Simulation summary

formula, space group, method, E_form [eV/atom], measured
Th6Mn23-type Fe23Y6, No. 225, DFT-r2SCAN, 0.0, -
tetradymite-type Bi2Te2Se, R-3m, rev-vdW-DF2, -0.3, "formation enthalpy = -101.6 kJ/mol (powder, 298 K, EMF of concentration cells)"
CdZnGe2As4, I-4, DFT-HSE06, -0.2, -
ZnCd3Te4, No. 121, HSE06+D3, -0.5, -
CuCo2O4, Imma, DFT-r2SCAN, -1.1, -
NbHf4N5, No. 166, DFT-r2SCAN, -1.6, -
SmCsGeS4, No. 19, DFT-r2SCAN, -1.5, -
1T'-TaTe2, No. 12, optB86b-vdW, -0.4, -
Pb6O10B3Br, No. 57, r2SCAN+rVV10, -1.8, -
Ca2PbI6, R-3m, r2SCAN+rVV10, -1.5, -
TiHf7Zn16O32, No. 12, r2SCANh, -2.5, -
SbTe2F6, No. 2, HSE06+D3, -1.9, -
Ti2GeN, No. 194, DFT-PBEsol, -1.3, -
Nb3GaC2, P63/mmc, r2SCAN+rVV10, -0.7, -
Ti24Zn11PbO60, No. 44, DFT-r2SCAN, -2.8, -
TlSbSeS, No. 2, r2SCAN+rVV10, -0.4, -